Computed values

We ran r²SCAN on Zr4Ru (R-3m) and found that its atomic volume is 20.6 A^3/atom.

When PuGe (Pnma) is calculated with MACE-MPA-0 (machine-learned potential) (remark: doubtful: it relaxed to a cell whose proportions differ from the given one's by over 8%), the atomic volume is 23.7 A^3/atom.

We ran SevenNet-l3i5+D3(BJ) (machine-learned potential) on platinum disulphide (PtS$_{2}$) (R$\bar{3}$m) (under 6 GPa pressure) and found that its atomic volume is 19.3 A^3/atom. Experimentally, PtS2 (P-3m1) at ambient pressure has a volume of 18.26 Å³/atom (diffraction).

When Ti$_{2}$MnIr$_{2}$PdAl$_{2}$ (P$\bar{4}$m2) is calculated with r²SCAN, the atomic volume is 13.9 A^3/atom.

When ordered InAs$_{0.25}$Sb$_{0.75}$ (Fmm2) is calculated with PET-OMat-S (machine-learned potential), the atomic volume is 34.7 A^3/atom.

We ran PET-OMat-S (machine-learned potential) on PtFe$_{4}$Ni$_{3}$ (C2) (+4.5% uniaxial deformation along [100]) and found that its atomic volume is 12.1 A^3/atom.

When Sn$_{2}$S (P6$_{3}$/mmc) is calculated with GGA-PBEsol, the atomic volume is 23.6 A^3/atom.

When oxygen (O) (P4$_{2}$/mnm) is calculated with r²SCAN+rVV10, the atomic volume is 15.7 A^3/atom.

We ran HSE on ordered Mg$_{0.5}$Cd$_{0.5}$S (Cm) and found that its atomic volume is 24.1 A^3/atom.

When Ag3Cl5 (C2/m) (+2% uniaxial strain along [010]) is calculated with GGA-PBEsol, the atomic volume is 23.9 A^3/atom.

We ran r²SCAN on ordered Mg$_{0.125}$Zn$_{0.875}$O (P3m1) and found that its atomic volume is 11.9 A^3/atom.

We ran GGA-PBEsol on Mg$_{2}$Cu$_{3}$SbO$_{6}$ (R$\bar{3}$c) (under biaxial strain of -0.8% in the (10$\bar{1}$0) plane) and found that its atomic volume is 11.8 A^3/atom.